{"compound": "IrPd2", "space_group": "Pnma", "method": "PBEsol", "atomic volume [Å3/atom]": 14.3}
{"compound": "PbSO3", "space_group": "P21/m", "experiment": "volume 14.77 Å³/atom (diffraction)", "method": "SevenNet-0 (machine-learned potential)", "atomic volume [Å3/atom]": 15.5}
{"compound": "CsRbSrH4", "space_group": "Cmcm", "method": "PET-OMat-S (machine-learned potential)", "atomic volume [Å3/atom]": 25.6}
{"compound": "HfZrSi2O8", "space_group": "Pm", "method": "PBEsol", "atomic volume [Å3/atom]": 10.6}
{"compound": "InAl3NSb3", "space_group": "R3m", "method": "PBEsol", "atomic volume [Å3/atom]": 25.5}
{"compound": "Pt2Si3", "space_group": "P6_3/mmc", "method": "r2SCAN", "atomic volume [Å3/atom]": 15.9}
{"compound": "YCu2AlGe", "space_group": "I4mm", "system": "under an applied pressure of 5 GPa", "method": "r2SCAN", "atomic volume [Å3/atom]": 16.2}
{"compound": "W2IrRh3Al2", "space_group": "Amm2", "method": "PET-OMAD-S (machine-learned potential)", "atomic volume [Å3/atom]": 13.9}